{"compound": "Co3Pd2", "space_group": "No. 139", "system": "spins ferromagnetic", "method": "GGA-PBE", "calculated band gap [eV]": 0.00}
{"compound": "Mo2N", "space_group": "No. 166", "system": "on the lattice of Ti2N", "measured": "unstrained Mo2N (phase not stated): band gap = 0 eV (a metal, no gap)", "method": "GGA-PBEsol", "calculated band gap [eV]": 0.00}
{"compound": "delta-MoN", "space_group": "P63mc", "system": "+1% biaxial strain in the (0001) plane", "measured": "unstrained MoN (hexagonal, ordered, P63mc): band gap = 0 eV (a metal, no gap)", "method": "GGA-PBE", "calculated band gap [eV]": 0.00}
{"compound": "2H beta-GaSe", "system": "+2.4% biaxial strain in the (0001) plane, other dimensions held", "measured": "unstrained GaSe (P63/mmc): band gap = 2.0 eV", "method": "HSE06@PBE", "calculated band gap [eV]": 1.09}
{"compound": "Sc3Y2N5", "space_group": "No. 139", "system": "on the lattice of Sc3In2N5", "method": "GGA-PBE", "calculated band gap [eV]": 0.00}
{"compound": "beta-Si3N4", "system": "-1.5% uniaxial strain along [0001]", "measured": "unstrained Si3N4 (amorphous): band gap = 5.0 eV (stoichiometric)", "method": "GFN1-xTB (tight binding)", "calculated band gap [eV]": 4.70}
{"compound": "rutile SnO2", "space_group": "No. 136", "system": "+2% biaxial strain in the (001) plane", "measured": "unstrained SnO2 (P42/mnm): band gap = 3.59 eV", "method": "GW (G₀W₀@PBE)", "calculated band gap [eV]": 2.24}
{"compound": "InAl2P3", "space_group": "P3m1", "system": "at 8 GPa", "method": "HSE06@PBE", "calculated band gap [eV]": 1.73}
{"compound": "HfTiSi4", "space_group": "F222", "method": "revTPSS", "calculated band gap [eV]": 0.00}
{"compound": "cubic SrTiO3", "measured": "band gap = 3.2 eV (cubic perovskite)", "method": "GW (G₀W₀@PBE)", "calculated band gap [eV]": 3.47}
{"compound": "TiPtSi2", "space_group": "No. 31", "method": "optB88-vdW", "calculated band gap [eV]": 0.00}
{"compound": "NiZn", "space_group": "R-3m", "system": "started as C2/m", "method": "r²SCAN", "calculated band gap [eV]": 0.00}
{"compound": "LiZnN", "space_group": "No. 131", "measured": "LiZnN (F-43m): band gap = 1.98 eV (photoacoustic spectroscopy)", "method": "GGA-PBE", "calculated band gap [eV]": 0.00}
{"compound": "Li7TaO6", "space_group": "No. 146", "system": "-1% uniaxial strain along [0001]", "method": "LDA", "calculated band gap [eV]": 4.42}
{"compound": "HfPtSi", "space_group": "No. 216", "method": "rVV10", "calculated band gap [eV]": 1.21}
{"compound": "Sr2Hg4CdAl", "space_group": "No. 166", "method": "GGA-PBE", "calculated band gap [eV]": 0.00}
{"compound": "ordered RbCuCl1.5Br1.5", "space_group": "No. 8", "system": "on the lattice of Cs2Cu2Cl3Br3", "method": "GGA-PBEsol", "calculated band gap [eV]": 0.00}
{"compound": "In2Ga2N3As", "space_group": "No. 6", "method": "HSE", "remark": "doubtful: the step to a band edge, which was taken from another method's bands, may not hold here", "calculated band gap [eV]": 0.00}
{"compound": "LiGePO5", "space_group": "No. 62", "method": "r2SCAN+D3(BJ)-ATM", "calculated band gap [eV]": 4.42}
{"compound": "ordered SnS0.5Se0.5Te", "space_group": "No. 8", "system": "on the lattice of Mo2SSeTe2", "method": "rVV10", "calculated band gap [eV]": 0.00}
{"compound": "CoAl4", "space_group": "No. 139", "method": "MS2", "calculated band gap [eV]": 0.00}
{"compound": "Ru2Ga", "space_group": "No. 65", "method": "GGA-PBE", "calculated band gap [eV]": 0.00}
{"compound": "Ta2ZrCN2", "space_group": "No. 8", "system": "on the lattice of Ta2NbCN2", "method": "SCAN", "calculated band gap [eV]": 0.00}
{"compound": "ordered Na0.5Li0.5VO3", "space_group": "No. 15", "system": "+1% biaxial strain in the (001) plane", "method": "GGA-PBEsol", "calculated band gap [eV]": 3.09}